Rb3LaBr6 [C2/m]; optB88-vdW; ΔEf -2.24 eV atom⁻¹
AlI6K2Tl [R3, no. 146]; PBEsol (remark: doubtful); hole effective mass (harmonic mean over directions) 1.308 m0
B2Ir2RhSc [Cmmm, no. 65]; PET-OMat-S (machine-learned potential); incompressibility 243 GPa
SnBr2 [C2/m]; r2SCAN+rVV10; shortest Sn–neighbor distance in the first coordination shell 2.799 Å; longest Sn bond length in the first coordination shell 3.043 Å
gamma-KNO3; vdW-DF-cx; average volume per atom 15.1 Å3/atom [experimental value: volume = 15.04 Å³/atom (123 K, diffraction)]
Cl6InLaLiNa [R3, no. 146]; PBEsol; elastic Debye temperature θD 148.9 K
As2B5Bi2Sb [R3m, no. 160]; PBEsol; softest optical mode frequency at q = 0 (negative if unstable) 49.75 1/cm
Co3HfIn3Zn3Zr2 [Imm2, no. 44]; r2SCAN+rVV10; ΔEf -0.18 eV atom⁻¹
AlB2-type B2Sc; TM; density of states within about 0.4 eV of the Fermi energy 0.287 states/eV per atom
SrLa [P4/nmm]; mBEEF; ΔEf 0.07 eV atom⁻¹
CsF3Sr [R3c, no. 161], same cell size and shape as CsBaF3; DD-r2SCANH+SOC; computed energy gap 11.26 eV
S2Se3Sr6Te [C2/m, no. 12]; HSE06; mean distance between the strontium site and the 6 closest atoms 3.137 Å
AlSb; r2SCAN; average volume per atom 29.5 Å3/atom [experimental value: volume = 28.86 Å³/atom (diffraction)]
MgNaSb [F-43m, no. 216]; PBEsol; incompressibility 34 GPa
CoIr3Sb4Te4 [R3], -1.2% biaxial strain in the (0001) plane; PBEsol (remark: without LO-TO splitting); highest-frequency Γ mode without LO–TO splitting 246 1/cm
Ga2Zr [P6/mmm, no. 191]; r2SCAN; unit cell dimension a 4.090 Å; c-axis length 3.660 Å; crystallographic density Dx 7.224 g/cm^3; mean nearest-neighbour distance 2.570 Å; shortest Ga–neighbor distance in the first coordination shell 2.362 Å; longest Ga bond length in the first coordination shell 2.362 Å
CuO2Pd [R-3m, no. 166]; PET-OMat-S (machine-learned potential); softest optical mode frequency at q = 0 (negative if unstable) 141.4 1/cm
full-Heusler Ga2IrLi; PBEsol; room-temperature resistivity 17.2 micro-ohm cm
Al2BaSn2 [I4/mmm, no. 139]; rev-vdW-DF2; ΔEf -0.29 eV atom⁻¹
Ge2In2S7 [C2/m, no. 12]; PBEsol; crystallographic density Dx 3.803 g/cm^3; mean nearest-neighbour distance 2.278 Å; unit cell dimension a 8.488 Å; b 10.55 Å; c-axis length 6.078 Å; ∠(a, c) of the conventional cell 105.9 degrees
Cu2ZnBr4 [P-42m]; OFR2; computed energy gap 1.27 eV
Ag2BaHfSe4 [I222, no. 23]; AM05; ΔEf -0.98 eV atom⁻¹
MgZrN2 [I41/amd], -1% biaxial strain in the (001) plane; PBEsol; energy relative to the unstrained structure 3.292 meV atom⁻¹; average in-plane normal stress (+ tensile, − compressive) -4.698 GPa
GeSi6Sn5 [P3m1, no. 156]; PBEsol; average volume per atom 25.9 Å3/atom